Calculated properties

According to LDA, a neutral Te vacancy (site 1 of 4) in BiSb3Se2Te4 (P1) (30-atom cell, from the pure elements) (remark: doubtful: it includes the strain energy of another functional's geometry) has a defect formation energy of 1.50 eV.
According to LDA, the (110) face of Rh (rhodium) (13.4 Å thin film) has a density of states within about 0.2 eV of the Fermi level of 1.501 states/eV per atom.
At the LDA level, a nanosheet of rhombohedral GeBiSbTe4 (R3m, rhombohedral) (2 layers) (remark: doubtful) shows an electron affinity of 4.53 eV.
At the PBE level, Cs$_4$PBr (R-3m, rhombohedral) shows a bulk modulus of 8 GPa.
According to r2SCAN, a RhPd$_2$(0001) slab (P-3m1, trigonal) (13.5 Å thin film) (remark: doubtful: it includes the strain energy of another functional's geometry) has a surface energy of 1.56 J/m2.
At the PBE level, the V$_{\mathrm{Si}}^{0}$ defect (next to 1 Nb and 3 Te) in ScSi$_2$NbTe$_8$ (Cm, monoclinic) (cell size N$_{atoms}$ = 36) (remark: doubtful) shows a net spin moment of the cell of 0.112 μB and a largest spin moment on one atom of 0.066 μB.
At the PBE level, the (001) surface of MgTa2O6 (P42/mnm) (13.8 Å film) (remark: doubtful: it includes the strain energy of another functional's geometry) shows a surface energy of 2.01 J/m2.
According to PBEsol, In2Ga4ScAlO12 (P1) has a volume of 11.6 Å³/atom.
According to HSE06@PBE, a two-dimensional crystal of Ge$_2$Sb$_2$Se$_5$ (P-3m1, trigonal) (1-layer-thick film) has a calculated smallest direct gap of 0.916 eV.
According to PBE, θ-alumina has a calculated widest gap near the Fermi level of 4.679 eV and a calculated gap between filled and empty levels of 4.679 eV. Experimentally, it has a band gap of 7.4 eV (θ).
At the PBE level, the (11-20) surface of MgZnO2 (P3m1) (8.2 Å film) shows an ionization energy of 5.49 eV.
According to PET-OMAD-S (machine-learned potential), a Ta$_4$NbC$_5$(100) slab (C2/m, monoclinic) (13.7 Å thin film) has a surface energy of 3.68 J/m2.
At the PBEsol level, a HfThSi$_2$O$_8$(100) slab (I-4m2, tetragonal) (6.9 Å thin film) shows a calculated band gap of 4.06 eV.
According to PBEsol, a WMoGe$_4$(110) slab (Cmme, orthorhombic) (6.1 Å thin film) has a surface energy of 1.93 J/m2.
At the HSE06@PBE level, the (001) face of SnS$_2$ (tin disulfide) (Fd-3m, cubic) (10.5 Å thin film) shows an ionization energy of 6.65 eV. As measured, SnS2 (2H polytype, hexagonal layered, P-3m1) has an ionisation energy of 6.44 eV (single crystal, (001) face, 300 K, XPS valence band and secondary electron cut-off).
At the LDA level, Li$_6$VBr$_4$Cl$_4$ (I4/mmm, tetragonal) shows an energy of formation of -1.74 eV/atom.
According to PBE, a two-dimensional crystal of BN (boron nitride) (P-6m2, hexagonal) (number of layers: 4) has a calculated band gap of 4.36 eV. As measured, BN (P-6m2) has an optical gap of 5.83 eV (film, 1 layer, UV-vis absorption).
According to PBE, the (100) surface of HfNi2Si2 (I4/mmm) (5.6 Å film) (remark: doubtful: it includes the strain energy of another functional's geometry) has a surface energy of 2.19 J/m2.
At the HSE06@PBE level, a sheet of MoSeTe (R3m) (1 layer) (remark: doubtful) shows an electron affinity of 3.05 eV.
At the PBEsol level, Sc$_3$CoC$_4$ (Immm, orthorhombic) shows a density of states within about 0.2 eV of the Fermi level of 0.381 states/eV per atom.
At the PBE level, PbGe (F-43m) shows a density of states within about 0.4 eV of the Fermi level of 0.213 states/eV per atom.
At the AM05 level, an AuCuIn$_2$(10-10) slab (P-3m1, trigonal) (3.6 Å thin film) shows a calculated band gap of 0.00 eV.
At the PBE level, CsBiF$_6$ (cesium hexafluorobismuthate) (R-3, rhombohedral) shows an energy of formation of -2.23 eV/atom.
At the WC level, a Nb$_2$AsP(100) slab (Imm2, orthorhombic) (5.1 Å thin film) shows a density of states within about 0.2 eV of the Fermi level of 0.805 states/eV per atom.
At the LDA level, HfZr3N4 (Imm2) shows a density of states within about 0.4 eV of the Fermi level of 0.264 states/eV per atom.
According to HSE06@PBE, the V$_{\mathrm{O}}^{0}$ defect (site 1 of 4) in Mg$_5$ZnO$_6$ (P-6m2, hexagonal) (cell size N$_{atoms}$ = 36) has a calculated widest gap near the Fermi level of 2.397 eV and a calculated gap between filled and empty levels of 1.589 eV.
According to LDA, the Zr$_{\mathrm{Na}}$ defect in NaCu$_2$ (Fd-3m, cubic) (site fraction 1/8) has a density of states within about 0.4 eV of the Fermi level of 0.373 states/eV per atom.
According to PBEsol, TeSO$_6$ (R-3, rhombohedral) has a lattice constant a of 4.646 Å and a lattice constant c of 12.22 Å.
According to PBE, K$_5$AuSb$_2$ (R-3m, rhombohedral) has a mean electron mass of 0.19 m_e.
According to PBE, ScFeO3 (R32) (remark: not the ground state) has a largest spin moment on one atom of 4.017 μB and a hole mass (harmonic mean over directions) of 1.606 m_e. As measured, ScFeO3 (R3c) has an ordered moment of 3.71 μB (for Fe, 5 K, neutron powder diffraction).
According to PBE, Mn$_3$TiNb$_2$P$_6$ (P-31m, trigonal) has a net moment of 0.54 μB/atom.
According to r2SCAN, a VNbC$_2$(11-20) slab (P-6m2, hexagonal) (8.8 Å thin film) has a surface energy of 2.51 J/m2.